With r2SCAN meta-GGA, we obtain for monoclinic Os$_2$GeSi (P2$_1$, No. 4) a ΔE$_f$ of -0.11 eV per atom.
With r2SCAN meta-GGA, we obtain for YN (P63/mmc) a net spin moment of 0.00 μB per atom.
Calculations on orthorhombic MgRhBi (Ima2, No. 46) with r2SCAN+rVV10 yield an incompressibility of 93 GPa.
With r2SCAN meta-GGA, we obtain for trigonal SnBi$_2$Sb$_2$ (P-3m1, No. 164) a ΔE$_f$ of 0.05 eV per atom.
Calculations on tetragonal SrCa$_2$Co$_3$N$_3$ (P4$_2$/mmc, No. 131) with r2SCAN meta-GGA yield a calculated density of 4.59 g/cc, a decomposition energy (negative if stable) of 2 meV per atom and a cohesive energy of the solid of 4.50 eV per atom.
Calculations on A15 Mo$_3$Ir with DFT (PBEsol) yield a calculated density of 13.23 g/cc, a decomposition energy (negative if stable) of 71 meV per atom and a density of states at the Fermi level of 1.22 per eV per atom.
With r2SCAN meta-GGA, we obtain for Pd6ZnBi (P4/mmm) an incompressibility of 156 GPa.
Calculations on trigonal AlGe$_4$As (P3m1, No. 156) (temperature: 300) with Boltzmann equation in PET-MAD, on a structure that the potential relaxed and DFT didn't yield a wave-like tunneling fraction of κ$_L$ at 300 K from the Boltzmann transport equation with a machine learning potential of 0.27 %, a four-phonon scattering fraction for heat-carrying phonons at 300 K (BTE, MLIP) of 8.6 %, a MFP below which phonons contribute 50% of κ$_{lat}$ at 300 K (ML potential, BTE) of 236.1 nm, a κ$_{lat}$ (a axis, 300 K, MLIP-BTE) of 38.37 W/(m·K), a MLIP-based phonon thermal conductivity in the b direction at 300 K from Boltzmann transport theory of 38.37 W/(m·K) and a c-axis lattice thermal conductivity at 300 K from the Boltzmann transport equation with a machine-learned potential of 29.90 W/(m·K).
Calculations on rhombohedral Ca$_9$MnO$_8$(AsO$_4$)$_2$ (R-3m, No. 166) with r2SCAN+U+rVV10 (remark: the magnetic order is undecided) yield a site magnetic moment (max.) of 2.73 μB and an energetic preference for ferromagnetism over the lowest-lying alternative ordering of 0.0 meV per magnetic atom.
With r2SCAN meta-GGA, we obtain for orthorhombic ZnSi$_2$PN$_5$ (Cmc2$_1$, No. 36) a ΔE$_f$ of -0.82 eV per atom.
Calculations on rhombohedral LiAuGe$_2$Cl$_6$ (R-3, No. 148) with DD-r2SCANH with spin-orbit coupling yield a DD-r2SCANH minimum direct gap minus fundamental gap of 0.00 eV.
With r2SCAN+U, we obtain for K3Na3Ni4O8 (P1) a shear modulus of elasticity of 23 GPa and a Young's modulus of elasticity of 58 GPa.
With r2SCAN meta-GGA, we obtain for orthorhombic calcium monocarbide (CaC) (Immm, No. 71) a calculated density of 2.49 g/cc, a decomposition energy (negative if stable) of 155 meV per atom, a cohesive energy of the solid of 4.93 eV per atom and a density of states at the Fermi level of 0.59 per eV per atom.
With HSE06, on the structure from r2SCAN+rVV10, of the electrons alone, at long wavelengths, we obtain for monoclinic SrGe$_5$(P$_2$Se$_6$)$_3$ (Pc, No. 7) a Δn (HSE06) of 0.242 and a refractive index from the HSE06 hybrid functional of 2.744.
With r2SCAN+rVV10, we obtain for rhombohedral KTmS$_2$ (R-3m, No. 166) a maximum acousto-optic figure of merit M$_2$ for longitudinal waves of 5.68 10⁻¹⁵ s³/kg, a Brillouin figure (n⁷p²/ρv)_max of 235 10⁻⁹ m² s/kg, a pressure coefficient of the mean refractive index of 10.91 10⁻³ per GPa and a largest stress-optical coefficient of 7.37 per TPa.
Calculations on PdIBr (P41212) with r2SCAN meta-GGA yield a V/N of 31.0 Å³/atom.
With r2SCAN meta-GGA, we obtain for the (10-10) facet of hexagonal Ca$_6$LaPt$_3$ (P6$_3$mc, No. 186) an E$_{vac}$ − E$_F$ of 2.80 eV.
Calculations on the (001) facet of tetragonal TaNb$_4$C$_5$ (I4/m, No. 87) with r2SCAN meta-GGA yield a surface energy of 1.59 J/m^2.
Calculations on trigonal AsTe$_2$ (P-3m1, No. 164) with HSE06 hybrid DFT yield a calculated E$_g$^dir of 0.49 eV.
Calculations on orthorhombic NaRaH$_3$ (Imma, No. 74) with r2SCAN meta-GGA yield a ΔE$_f$ of -0.44 eV per atom.
Calculations on K2In2BiSb (C2/m) with r2SCAN+rVV10 yield an incompressibility of 24 GPa.
Calculations on trigonal GaSiSe (P-3m1, No. 164) with r2SCAN+D4 yield a shear modulus of elasticity of 25 GPa and a Young's modulus of elasticity of 61 GPa.
With r2SCAN+rVV10, we obtain for the (10-11) facet of trigonal NaIrSe$_2$ (P-3m1, No. 164) a surface energy of 0.93 J/m^2.
Calculations on monoclinic AsTeSe$_4$ (C2/m, No. 12) with r2SCAN+rVV10 yield a net spin moment of 0.00 μB per atom.
With Boltzmann equation in PET-MAD, on a structure that the potential relaxed and DFT didn't, we obtain for trigonal InGa$_3$N$_4$ (P3m1, No. 156) (temperature: 300) a wave-like tunneling fraction of κ$_L$ at 300 K from the Boltzmann transport equation with a machine learning potential of 0.00 %, a four-phonon scattering fraction for heat-carrying phonons at 300 K (BTE, MLIP) of 5.0 %, a MFP below which phonons contribute 50% of κ$_{lat}$ at 300 K (ML potential, BTE) of 190.9 nm, a κ$_{lat}$ (a axis, 300 K, MLIP-BTE) of 96.20 W/(m·K), a MLIP-based phonon thermal conductivity in the b direction at 300 K from Boltzmann transport theory of 96.20 W/(m·K) and a c-axis lattice thermal conductivity at 300 K from the Boltzmann transport equation with a machine-learned potential of 58.11 W/(m·K). Experimentally, In0.25Ga0.75N (alloy, P63mc) has a thermal conductivity of 2.8 W/(m K) (film, 608 nm, 295 K, time-domain thermoreflectance).
With r2SCAN meta-GGA, we obtain for Mn3FeNi6 (Cm) an incompressibility of 171 GPa.
Calculations on trigonal dihafnium nitride (Hf$_2$N) (P-3m1, No. 164) with r2SCAN, intrinsic part, bands filled at 300 K yield an intrinsic spin Hall conductivity calculated with r²SCAN of -194 ħ/e S/cm and a r2SCAN spin Hall conductivity with spin polarization parallel to the spin current of 67 ħ/e S/cm.
Calculations on orthorhombic ZnGa$_2$GeN$_4$ (Pmn2$_1$, No. 31) (temperature: 300) with r2SCAN meta-GGA yield a r2SCAN BTE lattice thermal conductivity along c at 300 K of 93.61 W/(m·K) and a r2SCAN gain in phonon thermal conductivity at 300 K with all elements monoisotopic of 9.2 %.
With r2SCAN meta-GGA, we obtain for tetragonal CaMnB$_4$ (P4/mmm, No. 123) a ΔE$_f$ of -0.33 eV per atom.
With r2SCAN meta-GGA, we obtain for cubic Co$_3$Ga$_3$O$_8$ (P4$_3$32, No. 212) an incompressibility of 205 GPa.
Calculations on BaZr4(PO4)6 (R-3) with r2SCAN meta-GGA yield a net spin moment of 0.00 μB per atom.
Calculations on Sc3P2Te (P-3m1) (spin-orbit: if heavy) with the Boltzmann equation for a metal (on r2SCAN's electron-phonon coupling, with PBEsol's spin-orbit correction) yield an intrinsic (phonon-limited) resistivity ρ at 300 K of 17.78 μΩ·cm, a r2SCAN electron-phonon resistivity at 300 K in the lowest-resistivity direction, including any SOC correction of 12.88 μΩ·cm, a resistivity anisotropy ρ$_{max}$/ρ$_{min}$ (r2SCAN, with any spin-orbit correction) of 5.78, a r2SCAN electron mean free path at 300 K, including any spin-orbit correction of 15.1 nm, a Drude relaxation time at 300 K (r2SCAN, with any spin-orbit correction) of 25.5 fs and a ρ(300 K) for 8 nm × 8 nm wire (r2SCAN, SOC-corrected where applicable) of 32.3 μΩ·cm.